| compound | symmetry | case | functional | remark | result | experimental value |
|---|---|---|---|---|---|---|
| WMoS3Te | P3m1 | neutral W-on-Mo antisite (site 2 of 2), 48-atom cell, from the pure elements | LAK | doubtful: it includes the strain energy of another functional's geometry | ΔEf 0.23 eV | - |
| BaNi2As2 | C2/m | (001) surface, 11.7 Å film | PBE | - | average DOS within approximately ±0.2 eV of the Fermi level 0.720 states/eV per atom | - |
| Pb5S3SeTe | R3m | (11-20) surface, 4.3 Å film | PBE | doubtful: it includes the strain energy of another functional's geometry | surface energy σ 0.16 J/m2 | - |
| ZrNb2CN2 | C2/m, no. 12 | - | MACE-MPA-0 (machine-learned potential) | - | atomic volume 11.5 Å3/atom | - |
| rock-salt lithium chloride (110) | - | 12.6 Å film | HSE06@PBE | - | calculated bandgap energy 6.37 eV | bulk LiCl (Fm-3m): band gap 9.4 eV |
| GeO | P4/nmm | sheet, 3 layers | rev-vdW-DF2 | - | cleavage energy Ecl 0.50 J/m2 | - |
| magnesium yttrium germanide MgY2Ge2 | P4/mbm, no. 127 | - | PBE | - | average DOS within approximately ±0.4 eV of the Fermi level 0.308 states/eV per atom | - |
| WZ indium arsenide (10-10) | - | 3.7 Å film | RPBE | - | CBM depth below vacuum 3.24 eV | InAs (zincblende, F-43m): electron affinity 4.9 eV (298 K) |
| silver(II,III) oxide (Ag3O4) | P2_1/c, no. 14 | neutral O monovacancy (V(O)) (site 1 of 2), 28-atom cell | PBE | - | average DOS within approximately ±0.4 eV of the Fermi level 0.385 states/eV per atom | - |
| Ag3In2BiO6 | C2/m | (010) surface, 10.2 Å film | PBEsol0 | - | calculated bandgap energy 3.28 eV | - |
| ruthenium (Ru) | Fm-3m, no. 225 | substitutional Ni dopant (Ni(Ru)), 1 in 27 | PBE | doubtful: it includes the strain energy of another functional's geometry | energy of substitution 0.15 eV | - |
| epsilon-Fe2N-type ditungsten carbide | - | S substituting for C (S(C)) (site 2 of 2), 1 in 9 | PBEsol | - | a 5.273 angstrom; lattice parameter c 4.757 angstrom; average of the 6 shortest interatomic distances from the doping site 2.292 angstrom; relative change in volume per atom 2.975 % | - |
| Ge3C | P-6m2, no. 187 | - | PBE+D3(BJ) | doubtful: it includes the strain energy of another functional's geometry | formation energy per atom 0.59 eV/atom | - |
| hafnium titanium niobium nitride HfTi3NbN5 | Imm2, no. 44 | - | LDA | doubtful: it includes the strain energy of another functional's geometry | formation energy per atom -1.98 eV/atom | - |
| yttrium copper arsenide YCuAs2 | P4/nmm, no. 129 | - | PET-OMat-S (machine-learned potential) | - | atomic volume 18.9 Å3/atom | volume 18.67 Å³/atom (293 K, diffraction) |
| rhombohedral Ba2BiTaO6 | - | neutral Ta monovacancy (V(Ta)), 40-atom cell | PBEsol | doubtful: the moment doesn't fit the electron count, so bands are partly filled on this k-mesh | total spin magnetic moment of the cell 0.727 μ_B; largest local spin magnetic moment μ_spin 0.077 μ_B | - |